Calculated properties

We ran revPBE on fcc gold and found that its density of states within about 0.2 eV of the Fermi level is 0.294 states/eV per atom, its mean Fermi velocity is 13.26 10⁵ m/s, its shear modulus (Hill average) is 16.66 GPa, its Young's modulus (Hill average) is 47.88 GPa, its elastic constant C11 is 140.1 GPa and its elastic constant C12 is 120.0 GPa. Measurements on it find a shear modulus of 27.5 GPa, a Young's modulus of 78 GPa (293 K), a C11 of 186 GPa (fcc, single crystal, 298 K) and a C12 of 157 GPa (fcc, single crystal, 298 K).

We ran AM05 on rock-salt silver bromide ((111)-plane biaxial strain: -0.5%) (remark: without LO-TO splitting) and found that its highest zone-center phonon frequency is 87 cm⁻¹. Experiment gives unstrained AgBr (Fm-3m) a highest zone-centre phonon of 85 cm⁻¹ (25 K, far-infrared reflection).

When ordered PtGe0.25Si0.75 [#6] (at 16 gigapascals) is calculated with PBE, the density of states at the Fermi level is 0.217 states/eV per atom.

We ran PBEsol on Sc3YAl2N6 (scandium yttrium aluminum nitride) [#12] (remark: without LO-TO splitting) and found that its highest zone-center phonon frequency is 644 cm⁻¹.